Calculated properties

When rhombohedral ordered Cd$_{0.5}$Zn$_{0.5}$Te (R3m) ((0001) in-plane biaxial strain of -3%) is calculated with GW (G0W0 from PBE), the calculated band gap is 1.62 eV. We ran PBEsol+U on rhombohedral CaF$_6$Mn (R$\bar{3}$) and found that its magnetization M is 0.38 Bohr magnetons per atom. We ran PET-OMat-S (machine-learned potential) on cubic tungsten(VI) oxide (Pm$\bar{3}$m) and found that its volume per atom is 14.3 Å^3/atom. Measurements on WO3 (P21/c) find a volume of 13.22 Å³/atom (diffraction). We ran HSE06 hybrid DFT on trigonal Cl$_6$GaInMn (P312) (AFM, alternating (0001) planes) and found that its calculated band gap is 2.94 eV. When CrMnPt4Al2 (P4mm) is calculated with HSE06 hybrid DFT, the calculated band gap is 0.00 eV. When orthorhombic lanthanum yttrium oxide (Imma) is calculated with HSE06 hybrid DFT (remark: doubtful: it includes the strain energy of another functional's geometry), the E$_{form}$ is -3.64 eV per atom. We ran PET-MAD-S 1.6 (machine-learned potential) on rhombohedral ordered TiGa$_{0.5}$Al$_{1.5}$ (R$\bar{3}$m) and found that its bulk modulus is 107 GPa. When tetragonal AuInS$_2$ (P4$_2$/m) is calculated with HSE06 hybrid DFT, the volume per atom is 34.5 Å^3/atom. We ran WC on rhombohedral AlPSeZn (R3m) and found that its lowest ω$_{opt}$(Γ) (< 0 if imaginary) is 73.99 1/cm. We ran SevenNet-l3i5 (machine-learned potential) on tetragonal Cr$_3$ScTi$_2$ (P4/mmm) (remark: not the ground state; without LO-TO splitting) and found that its ω$_{max}$(Γ) is 246 1/cm. When rock-salt cadmium telluride (uniaxially strained by -0.8% along [001]) is calculated with DFT (PBEsol), the volume per atom is 26.7 Å^3/atom. In experiments on unstrained CdTe (F-43m), the volume is 34.01 Å³/atom (diffraction). When Cs3RbOI2 (Immm) (on the lattice of Cs3RbOBr2) is calculated with HSE06 hybrid DFT, the calculated band gap is 2.05 eV. We ran LDA (VWN) on ZnPd2Ag (Fm-3m) (on the lattice of MgPd2Ag) and found that its density of states N(E) averaged over approximately E$_F$ ± 0.2 eV is 0.222 states/eV per atom and its mean magnitude of the group velocity on the Fermi surface is 8.425 10⁵ m/s. When UO2Br (Cmcm) (+2.4% uniaxial strain along [100]) is calculated with HSE06+D3(BJ), the volume per atom is 20.4 Å^3/atom. As measured, unstrained UO2Br (Cmcm) has a volume of 20.63 Å³/atom (diffraction). When orthorhombic Cr$_5$Ta$_3$ (Cmmm) is calculated with PET-OMat-S (machine-learned potential), the E$_{form}$ is 0.03 eV per atom. When trigonal nickel disulfide (P$\bar{3}$m1) is calculated with DFT-LDA (remark: doubtful: it relaxed to a cell whose proportions differ from the given one's by over 8%), the C$_{44}$ is 26.96 GPa and the Poisson's ratio ν$_H$ in the Hill approximation is 0.289. When triclinic MgO$_8$Sb$_4$ (P$\bar{1}$) is calculated with HSE06 hybrid DFT, the energy at which optical absorption first reaches 10 per micrometre is 3.304 eV, the reflectance (589 nm) is 15.66 %, the refractive index at 589 nm is 2.310, the k (589 nm) is 0.000, the refractive index at 193 nm is 2.361 and the k (193 nm) is 1.198. When orthorhombic CoGdGe$_3$ (Pmn2$_1$) is calculated with PBEsol+SOC, the density of states N(E) averaged over approximately E$_F$ ± 0.2 eV is 0.389 states/eV per atom, the largest single-site spin moment (m$_{max}$) is 6.725 Bohr magnetons, the maximum on-site orbital magnetic moment (absolute value) is 0.052 Bohr magnetons and the relative energy vs. the I4mm polymorph is 48.14 meV per atom. When trigonal C$_2$CrN$_2$Nb$_3$ (P3m1) (FM spin arrangement) is calculated with r2SCAN meta-GGA, the density of states N(E) averaged over approximately E$_F$ ± 0.4 eV is 0.379 states/eV per atom, the DOS spin polarization near E$_F$ is 14.27 % and the largest single-site spin moment (m$_{max}$) is 2.215 Bohr magnetons. We ran DFT (PBEsol) on cubic CaCl$_6$In (Fm$\bar{3}$m) (remark: without LO-TO splitting) and found that its ω$_{max}$(Γ) is 307 1/cm. When tetragonal Mg$_2$N$_4$SiSn (I$\bar{4}$2m) (uniaxially strained by +0.5% along [001]) is calculated with DFT (PBEsol), the calculated band gap is 1.28 eV. We ran DD-RSH-CAM on trigonal F$_6$GaNiTl (P312) and found that its largest single-site spin moment (m$_{max}$) is 1.870 Bohr magnetons. We ran r2SCAN meta-GGA on monoclinic O$_8$SnSr$_2$Ti$_2$ (C2/m) and found that its calculated direct band gap is 3.436 eV. We ran HSE06 hybrid DFT on tetragonal In$_2$MgN$_4$Si (I$\bar{4}$2m) (ε$_{biax}$ = +2.4% in the (001) plane, all other strains zero) and found that its calculated band gap is 2.19 eV. When AgHSe (Cc) is calculated with HSE06 hybrid DFT, the energy at which optical absorption first reaches 10 per micrometre is 2.898 eV, the reflectance (589 nm) is 23.64 %, the refractive index at 589 nm is 2.871, the k (589 nm) is 0.235, the refractive index at 193 nm is 2.190 and the k (193 nm) is 1.268. We ran PET-MAD-S 1.6 (machine-learned potential) on rhombohedral Al$_3$GaP$_7$Sc$_3$ (R3m) and found that its volume per atom is 22.8 Å^3/atom. We ran HSE06 hybrid DFT on PbGa2 (I4/mmm) and found that its lowest ω$_{opt}$(Γ) (< 0 if imaginary) is 46.40 1/cm. We ran DFT (PBEsol) on tetragonal CoSi$_2$WZr (I$\bar{4}$m2) ((001) in-plane biaxial strain of -1.5%) and found that its density of states N(E) averaged over approximately E$_F$ ± 0.2 eV is 0.808 states/eV per atom, its DOS spin polarization near E$_F$ is -30.68 %, its largest single-site spin moment (m$_{max}$) is 0.932 Bohr magnetons, its energy difference ΔE with respect to the unstrained lattice is 5.579 meV per atom and its average in-plane stress (tensile positive) is -4.165 GPa. We ran PET-OMat-S (machine-learned potential) on cubic Nb$_7$Ni (Im$\bar{3}$m) and found that its arithmetic mean of the Voigt and Reuss shear moduli is 33.15 GPa, its Hill-averaged Young's modulus is 93.58 GPa, its C$_{11}$ is 256.1 GPa, its C$_{12}$ is 135.7 GPa, its C$_{44}$ is 21.73 GPa and its Poisson's ratio ν$_H$ in the Hill approximation is 0.411. When rhombohedral ordered CdS$_{0.25}$Te$_{0.75}$ (R3m) is calculated with DFT (PBEsol), the volume per atom is 31.7 Å^3/atom. When Au2ZnGeSe4 (Pmn21) is calculated with evGW0@r2SCAN, the calculated direct band gap is 1.352 eV. We ran PET-OMat-S (machine-learned potential) on PtGe2SeTe2 (Imm2) (remark: without LO-TO splitting) and found that its ω$_{max}$(Γ) is 246 1/cm.